Simulation summary

## CaO<sub>6</sub>PbTi<sub>2</sub> [P4/mmm], on the lattice of SrPbTi2O6
r2SCAN results
mean nearest-neighbor separation: 2.112 Å
average distance from the Ca site to its 12 nearest neighbors: 2.737 Å

## AgCu2Sn [R-3m], at 1.5 GPa
r2SCAN results
atomic volume: 15.6 A^3/atom

## O<sub>6</sub>SnSr<sub>2</sub>Ti [Pmm2]
r2SCAN results
enthalpy of formation: -2.98 eV atom⁻¹

## Cu<sub>2</sub>Li [P6/mmm]
rSCAN results
average DOS within approximately ±0.2 eV of the Fermi level: 0.278 states/eV per atom

## Br<sub>2</sub>CsHPb [P4/mmm]
LDA results
ρ: 5.446 g/cm³
mean nearest-neighbor separation: 2.795 Å
cell parameter a: 5.881 Å
unit-cell parameter c: 4.416 Å
average distance from the H site to its 2 nearest neighbors: 2.208 Å

## MgSe<sub>2</sub>Zn [R-3m], +2% uniaxial strain along [0001]
HSE06@PBE results
calculated bandgap energy: 1.01 eV

## AuAlTe2 [P3m1], -2.4% biaxial strain in the (0001) plane
PBEsol results
perpendicular strain ε<sub>⊥</sub> along the (0001) normal: 2.034 %

## CdSeTeZn [Pmm2], -2.4% biaxial strain in the (100) plane
PBEsol results
remark: without LO-TO splitting
highest phonon wavenumber at q = 0 (without LO–TO splitting): 199 cm⁻¹

## CoFe<sub>2</sub>Pt [P4/mmm]
AM05 results
remark: not the ground state
average DOS within approximately ±0.4 eV of the Fermi level: 1.211 states/eV per atom
maximum local spin moment: 2.599 Bohr magnetons

## NbMoN2 [P-6], on the lattice of HfMoN2
PBEsol results
mean nearest-neighbor separation: 2.064 Å
mean first-shell distance at the Nb site: 2.146 Å

## CdGa<sub>2</sub>S<sub>4</sub> (cadmium thiogallate) [Fd-3m], +2.4% uniaxial strain along [001], other dimensions held
r2SCAN results
electron band mass: 0.13 mₑ
expt.: unstrained CdGa2S4 (I-4): electron mass 0.21 m_e (single crystal, along c, 10 K, analysis of measured exciton spectra)

## MgCl2 [P42/mnm], -2% biaxial strain in the (001) plane
PBE results
direction-averaged hole mass m<sub>h</sub> (harmonic mean): 1.481 mₑ
energy relative to the unstrained structure: 3.446 meV atom⁻¹
direction-averaged in-plane stress σ<sub>ip</sub> (positive for tension): -1.246 GPa

## N<sub>5</sub>Ti<sub>3</sub>Zr<sub>2</sub> [R-3m]
PBE results
average DOS within approximately ±0.2 eV of the Fermi level: 0.410 states/eV per atom

## Bi2Sb4SeTe8 [Cm], +1.5% biaxial strain in the (100) plane
r2SCAN+D3(BJ) results
atomic volume: 33.4 A^3/atom

## Ba<sub>2</sub>LiO<sub>6</sub>Os [Fm-3m], +1.5% biaxial strain in the (111) plane
HSE06 results
total magnetic moment per atom: 0.10 μB per atom

## Mn<sub>2</sub>NiO<sub>6</sub>Sn [R3], +1.5% biaxial strain in the (0001) plane
MACE-MPA-0 (machine-learned potential) results
atomic volume: 11.2 A^3/atom